First-principles data

* double perovskite Ba2ScTaO6(100) surface, atoms: as cut: r²SCAN (remark: from the mean of two faces 2.3 eV apart) semilocal ionisation energy 4.66 eV, semilocal electron affinity 1.04 eV
* Zn3P2S8(111) surface (P-4n2, #118), atoms: as cut: r²SCAN+rVV10 semilocal ionisation energy 5.78 eV, semilocal electron affinity 3.14 eV
* Li4Hf3S8(0001) surface (R-3m, #166): r²SCAN+rVV10 semilocal ionisation energy 4.36 eV, semilocal electron affinity 3.34 eV
* zinc-blende AlSb(110) surface: r²SCAN+rVV10 semilocal ionisation energy 5.06 eV, semilocal electron affinity 3.62 eV; vs measured: ionisation energy 5.22 eV ((110) face), electron affinity 3.6 eV ((110) face, photoelectric threshold minus the band gap)
* ilmenite-type ZnSnO3(01-12) surface (R-3, #148): r²SCAN+rVV10 semilocal ionisation energy 6.90 eV, semilocal electron affinity 4.70 eV
* Mg2ZnS3(010) surface (Cc, #9), atoms: as cut: r²SCAN+rVV10 semilocal ionisation energy 5.83 eV, semilocal electron affinity 2.24 eV
* BaSrMgTeO6 (F-43m), (100) surface: r²SCAN (remark: from the mean of two faces 1.7 eV apart; about 0.9 eV less on a face of like energy) semilocal ionisation energy 5.32 eV, semilocal electron affinity 2.02 eV
* Nb2MoO6(110) surface (P4_2/mnm, #136), against: Si: r²SCAN+rVV10 semilocal ionisation energy 4.76 eV, semilocal electron affinity 4.64 eV
* MgZn2As2(11-20) surface (P-3m1, #164), atoms: as cut: r²SCAN+rVV10 semilocal ionisation energy 4.19 eV, semilocal electron affinity 3.63 eV
* rutile GeO2(110) surface: r²SCAN semilocal ionisation energy 8.44 eV, semilocal electron affinity 5.93 eV
* Ca2Zr3O8(100) surface (C2/m, #12), atoms: as cut, against: SiC: r²SCAN semilocal ionisation energy 2.88 eV, semilocal electron affinity -1.45 eV
* HgGa4Sb4Te(010) surface (Pmn2_1, #31): r²SCAN+rVV10 semilocal ionisation energy 4.60 eV, semilocal electron affinity 4.17 eV
* DyVO4 (I41/amd), (100) surface, atoms: as cut: r²SCAN+rVV10 (remark: 4f levels left out) semilocal ionisation energy 7.76 eV, semilocal electron affinity 4.43 eV
* beta-GaS(0001) surface (P6_3/mmc, #194): r²SCAN+D3 semilocal ionisation energy 5.79 eV, semilocal electron affinity 3.89 eV; vs measured: GaS (P63/mmc): ionisation energy 6.5 eV
* ZnHfN2(010) surface (Pna2_1, #33): r²SCAN+rVV10 semilocal ionisation energy 4.47 eV, semilocal electron affinity 1.58 eV
* chalcopyrite BeGeAs2(110) surface, atoms: as cut: r²SCAN+rVV10 semilocal ionisation energy 5.15 eV, semilocal electron affinity 4.27 eV
* C2N2(100) surface (Pbca, #61), atoms: as cut, against: Si: r²SCAN+rVV10 semilocal ionisation energy 9.94 eV, semilocal electron affinity 5.10 eV
* SbTeS2(011) surface (P1, #1), atoms: as cut: r²SCAN+rVV10 semilocal ionisation energy 5.69 eV, semilocal electron affinity 4.97 eV
* RbAlMo2O8 (P-3m1), (0001) surface, against: CdTe: r²SCAN+rVV10 semilocal ionisation energy 6.43 eV, semilocal electron affinity 2.09 eV
* alpha-SnSe(100) surface (Pnma, #62), against: water: r²SCAN+rVV10 semilocal ionisation energy 4.63 eV, semilocal electron affinity 3.76 eV; vs measured: ionisation energy 4.92 eV (orthorhombic (GeS-type, Pnma), (100) face, XPS secondary cut-off), electron affinity 4.03 eV (orthorhombic (GeS-type, Pnma), (100) face, photoemission plus optical absorption)
* Cu2ZnSiSe2S2(22-1) surface (C2, #5): r²SCAN+rVV10 (remark: from the mean of two faces 0.9 eV apart) semilocal ionisation energy 6.07 eV, semilocal electron affinity 4.45 eV
* o-MgB12C2(100) surface, atoms: as cut: r²SCAN+rVV10 semilocal ionisation energy 6.53 eV, semilocal electron affinity 4.15 eV
* TlAgV2O6(100) surface (C2/c, #15), against: SiC: r²SCAN (remark: about 2.0 eV more on a face of like energy) semilocal ionisation energy 5.78 eV, semilocal electron affinity 3.13 eV
* NaGaGeS4(110) surface (I-4, #82), atoms: as cut: r²SCAN+rVV10 (remark: from the mean of two faces 0.7 eV apart) semilocal ionisation energy 6.60 eV, semilocal electron affinity 3.35 eV
* TbZnPO(0001) surface (R-3m, #166), atoms: as cut: r²SCAN+rVV10 (remark: 4f levels left out) semilocal ionisation energy 3.53 eV, semilocal electron affinity 2.00 eV
* Ca2MoO4(010) surface (Pbca, #61), against: GaN: r²SCAN semilocal ionisation energy 3.48 eV, semilocal electron affinity 2.99 eV
* CaMgSi2O6 diopside(110) surface: r²SCAN+rVV10 (remark: about 1.0 eV more on a face of like energy) semilocal ionisation energy 7.75 eV, semilocal electron affinity 1.79 eV
* Sr3(AsO4)2(0001) surface (R-3m, #166), atoms: as cut: r²SCAN semilocal ionisation energy 3.85 eV, semilocal electron affinity -1.20 eV
* Pb3(AsO4)2 (P21/c), (010) surface: r²SCAN semilocal ionisation energy 6.69 eV, semilocal electron affinity 2.76 eV
* rocksaline MgMoN2(10-10) surface: r²SCAN (remark: about 0.4 eV more on a face of like energy) semilocal ionisation energy 3.03 eV, semilocal electron affinity 2.18 eV
* AgZn2AlTe4 (I-4), (102) surface: r²SCAN+rVV10 semilocal ionisation energy 5.35 eV, semilocal electron affinity 3.88 eV
* ScGaO3(100) surface (C2/m, #12): r²SCAN semilocal ionisation energy 6.65 eV, semilocal electron affinity 2.47 eV